First-principles data

formula  space group  case  theory  formation energy [eV atom⁻¹]  expt.
silver selenide  Pm-3m  -  DFT-PBE  0.24  Ag2Se (P212121): formation enthalpy = -43 kJ/mol (298 K, thermochemical tables)
Ba2MnBi2  Ibam  -  r²SCAN+rVV10  -0.91  -
FePt2AuO6  Cmmm  -  r²SCAN+U  -0.75  -
Hf2TeBr6  C2/m  no spin  r²SCAN+rVV10  -1.44  -